First-principles data

formula; symmetry; system; functional; remark; result; lab value
ferroelectric sodium nitrite; -; -; PBEsol+D3; -; lowest optical phonon at the zone centre (negative if imaginary) 133.9 cm⁻¹; -
Au3Cu3Sn2; Amm2, #38; -; DFT (PBEsol); -; longest distance from Sn to its first shell of neighbours 3.159 Å; -
1T-titanium(IV) selenide; -; -; optB88-vdW; -; formation energy -1.17 eV/atom; -
Fe3NiN; Pm-3m; -; DFT (PBEsol); -; largest spin moment on one atom 2.114 μB; -
wurtzite zinc monosulfide; P63mc, #186; -; HSE06@PBE; -; calculated band gap 3.37 eV; band gap = 3.91 eV (2H, 2 K, gap at Gamma)
D022 TaAl3; I4/mmm; +2% uniaxial strain along [001]; PET-OMat-S (machine-learned potential); without LO-TO splitting; highest zone-center phonon 349 cm-1; -
boron nitride; Fmm2, #42; -; rev-vdW-DF2; -; formation energy -1.35 eV/atom; BN (hexagonal, P63/mmc): formation enthalpy = -60.2 kcal/mol (298 K, fluorine combustion calorimetry)
BiAlPAs; P3m1; -; PBE+D3(BJ); -; lowest optical phonon at the zone centre (negative if imaginary) 29.56 cm⁻¹; -
ScBa2NbO6; Amm2, #38; -; RPBE; doubtful: it includes the strain energy of another functional's geometry; formation energy -3.02 eV/atom; -
InGaPAs; R3m, #160; -; DFT (PBE); -; volume 25.2 Å³/atom; -
CdSn3O4; Pm-3m, #221; -; revPBE; -; formation energy -0.88 eV/atom; -
Ga2Al3N4As; R3m; -; PET-OMAD-S (machine-learned potential); -; lowest optical phonon at the zone centre (negative if imaginary) 66.64 cm⁻¹; -
baddeleyite-type NbNO; -; -; r2SCAN+rVV10; -; calculated smallest direct gap 2.070 eV; NbNO (P21/c): band gap = 2.1 eV (film)
HgZnS2; R3m, #160; at p = 6 GPa; DFT-LDA; -; volume 19.9 Å³/atom; -
CuPt-ordered InGaSb2; -; +1% uniaxial deformation along [0001]; DFT (PBE); -; "lattice constant a 4.536 Å; lattice constant c 22.54 Å; density 5.311 g/cm³; mean distance to the nearest neighbour 2.749 Å; shortest distance from Sb to its first shell of neighbours 2.706 Å; longest distance from Sb to its first shell of neighbours 2.883 Å"; -
B1 magnesium monoxide; -; ε_biax = +3% in the (001) plane, all other strains zero; rigid-ion Morse (force field); -; "energy relative to the unstrained cell 18.87 meV/atom; mean in-plane stress, positive in tension 9.632 GPa"; -